First-principles data

At the PBEsol level, O6 Sb2 W1 in Aea2, #41 (-1% biaxial strain in the (001) plane) shows a calculated bandgap energy of 1.1 eV. As measured, O6 Sb2 W1 (P-1) has a band gap of 2.42 eV (nanostructure, UV-vis absorption edge of a suspension). According to PBEsol, As1 Mg1 Na1 in P4/nmm, #129 (-2.25% biaxial strain in the (001) plane) has a strain-induced change in total energy of 5.669 meV/atom and a mean biaxial stress (tension positive) of -1.846 GPa. According to PBE+D3(BJ), Al2 In2 P3 Sb1 in Cmm2, #35 has an electron band mass of 0.15 mₑ. According to PET-OMAD-S (machine-learned potential), CuPt-ordered InGaP2 in R3m, #160 has a minimum optical phonon frequency ω_min at the Γ point (imaginary modes negative) of 56.63 cm⁻¹. According to r2SCAN, rock-salt ZrS in Fm-3m, #225 has a ΔH_f of -1.6 eV atom⁻¹. According to GFN1-xTB (tight binding), Pb4 S1 Se1 Te2 in C2/m, #12 has a volume of 27 Å^3/atom. At the SCAN level, Al1 Li2 Pb1 in P4/mmm, #123 shows a volume of 19 Å^3/atom. At the PBE level, Cu3 Nb1 S2 Te2 in Cmm2, #35 shows a volume of 23 Å^3/atom. According to LDA, Ca2 Co1 O7 Si2 in P-42_1m, #113 (spins alternating (100) planes) (remark: doubtful: it includes the strain energy of another functional's geometry) has a total energy with respect to the ferromagnetically initialised solution of -19.20 meV per Co atom. At the PBEsol level, Al2 Ga1 In1 P3 Sb1 in P1, #1 shows a hole effective mass (harmonic mean over directions) of 0.225 mₑ. According to PBE, Nb1 S4 Sc1 in P-6m2, #187 has a calculated bandgap energy of 0.0 eV. At the rev-vdW-DF2 level, Ge1 O2 Pb1 in P4mm, #99 shows a calculated E_g^dir of 1.901 eV. At the GLLB-SC level, In1 N3 Sc1 Y1 in I4mm, #107 (+2% biaxial strain in the (100) plane, other dimensions held) shows a hole effective mass (harmonic mean over directions) of 0.446 mₑ. At the PBEsol level, Nb1 O4 Y1 in P-4m2, #115 shows a minimum optical phonon frequency ω_min at the Γ point (imaginary modes negative) of -191.7 cm⁻¹ and an average electronic part of the relative permittivity of 6.692. According to PBEsol, rock-salt InAs in Fm-3m, #225 has a second-order elastic constant C44 of 16.43 GPa, a ν_H of 0.326, a longitudinal sound speed in the polycrystalline material of 3.977 km s⁻¹, a transverse elastic wave velocity in the polycrystal of 2.020 km s⁻¹ and an elastic Debye temperature θ_D of 238.4 K. Measurements on InAs (F-43m) find a Poisson's ratio of 0.282 (isotropic average of measured elastic constants), a longitudinal speed of sound of 4.2 km/s and a transverse speed of sound of 2.35 km/s. Measurements on InAs (sphalerite, F-43m) find a Debye temperature of 249 K (0 K). At the PBE level, Fe1 Mn1 O2 in I4_1/amd, #141 shows a volume of 10 Å^3/atom. According to PW91, Mn2 O4 Y1 in C2/c, #15 (remark: not the ground state) has a net magnetization of 1.3 Bohr magnetons per atom. According to LDA, Ga1 N6 Sc2 Y3 in Cm, #8 has a hole effective mass (harmonic mean over directions) of 0.480 mₑ. At the PBE level, Al2 Sn1 Zr1 in Pmm2, #25 (+1% uniaxial strain along [100]) shows a density of states within about 0.2 eV of the Fermi energy of 0.424 states/eV per atom, a strain-induced change in total energy of 0.834 meV/atom and an axial stress under uniaxial loading (tensile positive) of 1.243 GPa. According to vdW-DF-cx, Mo1 O4 Ta1 in P2_1/c, #14 has a net magnetization of 0.5 Bohr magnetons per atom. At the PBEsol+D3(BJ) level, α-B6O (+1.6% uniaxial strain along [1-100]) (remark: doubtful) shows a hole effective mass (harmonic mean over directions) of 0.535 mₑ. At the PBEsol level, δ′-NbN (remark: doubtful: it includes the strain energy of another functional's geometry) shows a ΔH_f of -1.6 eV atom⁻¹. As measured, NbN (phase not stated) has a formation enthalpy of -59 kcal/mol (298 K). At the PBE+U level, Au4 O1 S1 in P-43m, #215 shows a hole effective mass (harmonic mean over directions) of 0.380 mₑ. According to PBE, MoP in P-6m2 (-1.2% biaxial strain in the (0001) plane) (remark: without LO-TO splitting) has a highest phonon wavenumber at q = 0 (without LO–TO splitting) of 405 cm⁻¹. Experimentally, unstrained MoP (P-6m2) has a highest zone-centre phonon of 409 cm⁻¹ (single crystal, Raman at room temperature). According to PBEsol, Ag1 Cu2 F4 in Cmmm, #65 (remark: doubtful: it includes the strain energy of another functional's geometry) has a ΔH_f of -1.1 eV atom⁻¹. According to PBEsol, Al2 Ru1 Ti1 in Fm-3m, #225 (at 4.5 GPa) (remark: doubtful) has a maximum site-projected spin moment of 0.281 Bohr magnetons. At the RPBE+D3 level, HgFI in P-4m2 (remark: doubtful) shows a hole effective mass (harmonic mean over directions) of 1.177 mₑ. At the RPBE level, C1 Hf1 Ta1 in R3m, #160 shows a density of states within about 0.2 eV of the Fermi energy of 0.630 states/eV per atom and a mean Fermi speed of 4.036 10⁵ m/s. According to PBEsol, L12 ScAl3 has a compression modulus of 92 GPa. Experiment gives it a bulk modulus of 91.5 GPa (L12 ordered cubic, 298 K). At the revPBE+D3 level, cadmoselite (CdSe) shows a ΔH_f of -0.6 eV atom⁻¹. Experimentally, it has a formation enthalpy of -144.8 kJ/mol (hexagonal, 298 K). According to HSE06@PBE, S4 Se1 Sn5 in C2/m, #12 (remark: doubtful: the step to a band edge, which was taken from another method's bands, may not hold here) has a calculated bandgap energy of 0.0 eV. In the lab, SnS0.8Se0.2 (alloy, orthorhombic, Pnma) shows a smallest direct gap of 1.2 eV (film, UV-Vis transmission). At the MACE-MPA-0 (machine-learned potential) level, C1 O2 in P3_121, #152 (at 4 GPa) shows a volume of 7 Å^3/atom. As measured, C1 O2 (Pa-3) at ambient pressure has a volume of 14.82 Å³/atom (150 K, diffraction).